DFT results

crystal & symmetry & functional & atomic volume [Å³ per atom] & experiment \\
\hline
Y$_2$ZnS$_4$ thiospinel & - & HSE06 & 24 & - \\
rubidium potassium vanadium oxide (Rb$_2$KVO$_4$) & P2$_1$/m & r²SCAN & 19 & - \\
half-Heusler LiCaP & F-43m & r2SCAN+rVV10 & 23 & - \\
rubidium aluminum oxide (RbAlO$_2$) & P4$_1$2$_1$2 & PBE & 16 & RbAlO2 (Fd-3m): volume = 15.47 Å³/atom (diffraction) \\
rubidium nickel aluminum oxide (RbNi$_3$AlO$_8$) & Cm & r2SCAN+rVV10 & 10 & - \\
MgBeI4 & I41/a & r2SCAN+rVV10 & 36 & - \\
δ-WC & - & r2SCAN+rVV10 & 10 & volume = 10.32 Å³/atom (diffraction) \\
cesium magnesium hydride (Cs$_3$MgH$_5$) & I4/mcm & PBE & 25 & volume = 24.90 Å³/atom (diffraction) \\
TiTa$_2$Os$_2$ intermetallic & R$\bar{3}$m & PBE & 16 & - \\
Y$_2$Ta$_3$Si$_2$B$_2$ & P2$_1$/c & PBE & 16 & - \\
CoPt2O6 & P-31m & r²SCAN & 12 & - \\
K$_2$Li$_2$GeS$_4$ & C222 & HSE06 & 25 & - \\
Mn3As2 & Pn-3m & r²SCAN & 20 & - \\
Pd4SbTe7 & P3m1 & vdW-DF-cx & 24 & - \\
lutetium rhodium boride (LuRh$_2$B) & P6$_2$22 & r²SCAN & 15 & - \\
InGaSiS$_4$ & I$\bar{4}$ & r²SCAN & 26 & - \\